Calculated properties

1. Co₃Ru₄ [#166]: r²SCAN (remark: doubtful: it includes the strain energy of another functional's geometry) formation energy per atom 0.25 eV per atom
2. Ge₃C [#115]: PET-OMAD-S (machine-learned potential) formation energy per atom 0.48 eV per atom
3. VAgMgO₄ [#62]: PBE+U formation energy per atom -2.17 eV per atom
4. CaCsBr₂I [#51]: AM05 formation energy per atom -2.17 eV per atom
5. KPb2 [Fd-3m]: GGA-PBE formation energy per atom -0.16 eV per atom
6. Al₈Mn₄Ti [#139]: MACE-MPA-0 (machine-learned potential) formation energy per atom -0.31 eV per atom
7. ordered In₀.₅Ga₀.₅S₀.₂₅Se₀.₇₅ [#156]: optB88-vdW (remark: doubtful: it includes the strain energy of another functional's geometry) formation energy per atom -0.55 eV per atom
8. ordered Mg₀.₂₅Zn₀.₇₅O [#215]: GGA-PBEsol (remark: doubtful: it includes the strain energy of another functional's geometry) formation energy per atom -1.78 eV per atom
9. Hf₂CS MAX phase: GGA-PBEsol formation energy per atom -1.46 eV per atom
10. Al₂GaP₂Sb [#44]: PET-OMat-S (machine-learned potential) formation energy per atom -0.37 eV per atom
11. Cr₃Ge [#223]: GGA-PBE formation energy per atom -0.11 eV per atom
12. ordered Sn₀.₈Ge₀.₂S₀.₆Te₀.₄ [#160]: GGA-PBEsol (remark: doubtful: it includes the strain energy of another functional's geometry) formation energy per atom -0.31 eV per atom
13. In2Al4PAs5 [Cm]: r²SCAN (remark: doubtful: it includes the strain energy of another functional's geometry) formation energy per atom -0.55 eV per atom
14. monoclinic hafnium(IV) oxide: r²SCAN (remark: doubtful: it includes the strain energy of another functional's geometry) formation energy per atom -3.92 eV per atom [experiment: formation enthalpy = -1145 kJ/mol (298 K, Barin thermochemical tables)]
15. Al₄Ni₃Rh [#123]: GGA-PBEsol formation energy per atom -0.78 eV per atom
16. GaSc₅InN₇ [#8]: GGA-PBEsol formation energy per atom -1.46 eV per atom